Zn(OH)2 (Cm); r²SCAN+rVV10; volume: 8.8 Å3/atom [experimental value: Zn(OH)2 (P212121): volume = 10.65 Å³/atom (5 K, diffraction)]